Calculated properties

Compound & Space group & Case & Functional & V/N [Å^3/atom] & measured \\
\hline
Mg$_3$AlGaSe$_6$ & R3m & uniaxial [1$\bar{1}$00] strain of +3% & PET-OMAD-S+D3(BJ) (machine-learned potential) & 23.6 & - \\
B19′ NiTi & - & uniaxial [100] strain of +2% & PBEsol & 13.3 & unstrained NiTi (P21/m): volume = 13.69 Å³/atom (diffraction) \\
cubic GaSb & - & - & r2SCAN & 28.8 & - \\
AgIn & P21/m & - & MS-PBEl & 20.7 & - \\
Ni$_3$Sn & P6$_3$/mmc & - & SOGGA & 12.3 & volume = 12.89 Å³/atom (diffraction) \\
WNi$_6$Sn & P4/mmm & - & HISS & 11.9 & - \\
CdHg3Te4 & R3m & at 0.5 GPa & r2SCAN & 35.0 & - \\
Be$_2$Zn$_2$TeS$_3$ & Pm & - & PBEsol & 18.5 & - \\
Sr$_2$TiO$_3$F$_2$ & P4/nmm & - & r2SCAN & 14.0 & - \\
NaBZrO$_4$ & I$\bar{4}$ & - & PBEsol & 13.8 & - \\
BaPd$_3$Ga$_2$ & P6/mmm & - & MACE-MPA-0 (machine-learned potential) & 19.9 & - \\
Mn$_4$CP & I422 & - & r2SCAN & 11.0 & - \\